Simulation summary

formula & space group & system & functional & remark & result & measured \\
\hline
BaCu$_3$ intermetallic & R$\bar{3}$m & using the BaPt$_3$ cell parameters & HSEsol & doubtful & mean Fermi velocity 6.549 10⁵ m/s & - \\
VRh2Ga & P4/mmm & - & HSE & - & calculated band gap 0.00 eV & - \\
rock-salt SnAs & Fm-3m & - & LDA & - & density of states within about 0.2 eV of the Fermi level 0.306 states/eV per atom; mean Fermi velocity 15.31 10⁵ m/s & - \\
Al7NP6 & I-4m2 & - & PET-OMAD-S (machine-learned potential) & - & lowest optical phonon at the zone centre (negative if imaginary) 76.72 cm⁻¹ & - \\
AuCu intermetallic & I4$_1$/amd & - & GGA-PBEsol & - & energy of formation -0.03 eV per atom & AuCu (AuCu I, P4/mmm): formation enthalpy = -17.9 kJ/mol (298 K) \\
YHBr2 & P63/mmc & - & rVV10 & - & lowest optical phonon at the zone centre (negative if imaginary) 20.42 cm⁻¹ & - \\
yttrium nickel mercury silicide YNiHgSi$_2$ & I$\bar{4}$m2 & - & r²SCAN & - & lattice constant a 4.076 Å; lattice constant c 10.40 Å; density 7.775 g/cm³; mean distance to the nearest neighbour 2.543 Å & - \\
sodium hafnium nitride NaHf$_2$N$_3$ & P$\bar{3}$m1 & biaxially strained by +0.5% in the (0001) plane & BLYP & - & volume 13.2 Å³ per atom & - \\
TaNO & I4$_1$md & +1.5% equibiaxial strain in (001), other strain components zero & GGA-PBEsol & without LO-TO splitting & top optical phonon 770 cm⁻¹ & unstrained TaNO (P21/c): highest zone-centre phonon = 835 cm⁻¹ (powder, Raman at ambient conditions) \\
TaAu & Cmme & - & r²SCAN & - & lowest optical phonon at the zone centre (negative if imaginary) 40.48 cm⁻¹ & - \\
SrZrPbO5 & P-1 & - & HISS+SOC & - & calculated band gap 3.47 eV & - \\
In$_3$Ga$_3$S$_3$Te$_2$Se & P31m & - & LDA & - & volume 26.1 Å³ per atom & - \\